{"compound": "Mg2Pd3Sb", "space_group": "P-3m1, no. 164", "method": "DFT-r2SCAN", "incompressibility [GPa]": 115}
{"compound": "Co2VSi", "space_group": "Fm-3m, no. 225", "method": "DFT-r2SCAN", "incompressibility [GPa]": 242}
{"compound": "cristobalite-type BAsO4", "space_group": "I-4", "method": "r2SCAN+rVV10", "incompressibility [GPa]": 60, "observed": "bulk modulus 49 GPa (powder, high-pressure X-ray diffraction)"}
{"compound": "Ti3SiN2", "space_group": "P63/mmc, no. 194", "method": "DFT-r2SCAN", "incompressibility [GPa]": 219}
{"compound": "LiNbO3-type zinc metastannate", "method": "DFT-r2SCAN", "incompressibility [GPa]": 194}
{"compound": "Sc2VRh5B2", "space_group": "P4/mbm, no. 127", "method": "DFT-r2SCAN", "incompressibility [GPa]": 212}
{"compound": "Y3WO7", "space_group": "Cmcm", "method": "r2SCAN+U+rVV10", "incompressibility [GPa]": 181}
{"compound": "rhombohedral antimony", "space_group": "R-3m, no. 166", "method": "r2SCAN+D4", "incompressibility [GPa]": 38, "observed": "bulk modulus 42 GPa (trigonal)"}
{"compound": "Nd3FeO6", "space_group": "Cmc21, no. 36", "method": "DFT-r2SCAN", "incompressibility [GPa]": 136}
{"compound": "BaAu10Pb", "space_group": "I41/amd, no. 141", "method": "DFT-r2SCAN", "incompressibility [GPa]": 99}
{"compound": "Zn4BeS5", "space_group": "I-4, no. 82", "method": "r2SCAN+rVV10", "incompressibility [GPa]": 85}
{"compound": "Zr3Ni4Ge4", "space_group": "Immm", "method": "DFT-r2SCAN", "incompressibility [GPa]": 167}